Ga2Te2Se (Cc) was studied in r²SCAN+rVV10, where its atomic volume equals 29 Å^3/atom.

Within r²SCAN, Y2RhPt3Si4 (P-4m2) is found to have an atomic volume of 17 Å^3/atom.

Within r²SCAN+rVV10, C26H39Cl2N2O4Y (C2) is found to have an atomic volume of 9 Å^3/atom.

LiCuPa2S5 (Cmc21) was studied in r²SCAN, where its atomic volume equals 19 Å^3/atom.

Within r²SCAN, Y2Pd2Zn3 (C2/m) is found to have an atomic volume of 19 Å^3/atom.

Within r²SCAN, Mg2Rh3Sb (P-3m1) is found to have an atomic volume of 15 Å^3/atom.

Within r²SCAN, Ba8Au2Ge (Cm) is found to have an atomic volume of 48 Å^3/atom.

Within r²SCAN, Ba2Ag3AuIn4 (P-4m2) is found to have an atomic volume of 27 Å^3/atom.

CsCuMnBr6 (P1) was studied in r²SCAN+U+rVV10, where its atomic volume equals 30 Å^3/atom.

Within r²SCAN+rVV10, CsTlSiTe3 (C2/m) is found to have an atomic volume of 38 Å^3/atom.

ScZr2NiCu2Ga3 (Amm2) was studied in r²SCAN, where its atomic volume equals 16 Å^3/atom.

Mg2In4Bi3 (P-1) was studied in r²SCAN+rVV10, where its atomic volume equals 28 Å^3/atom.

KH3P2O6 (P21/c) was studied in r²SCAN, where its atomic volume equals 13 Å^3/atom. Experimentally, it has a volume of 12.59 Å³/atom (100 K, diffraction).

TlAg3HfS4 (P-43m) was studied in r²SCAN+rVV10, where its atomic volume equals 27 Å^3/atom.

Within r²SCAN, LaYMg3 (Imma) is found to have an atomic volume of 28 Å^3/atom.

Ag5Zn (R32) was studied in r²SCAN, where its atomic volume equals 17 Å^3/atom.

MnFe2 (Cmcm) was studied in r²SCAN, where its atomic volume equals 13 Å^3/atom.

Within r²SCAN, CsBi(SeO4)2 (R-3) is found to have an atomic volume of 18 Å^3/atom.

Within r²SCAN+rVV10, Rb4Sc3PaSe8 (R-3m) is found to have an atomic volume of 28 Å^3/atom.

K3Y3RhO8 (R-3m) was studied in r²SCAN, where its atomic volume equals 16 Å^3/atom.

BaAuSn2Ge (I4mm) was studied in r²SCAN, where its atomic volume equals 26 Å^3/atom.

Within r²SCAN, Pd5ZnSi (P4/mmm) is found to have an atomic volume of 15 Å^3/atom.

Mg2Pd8Al (C2/m) was studied in r²SCAN, where its atomic volume equals 15 Å^3/atom.

Rb4UBr7 (C2/m) was studied in r²SCAN+U, where its atomic volume equals 44 Å^3/atom.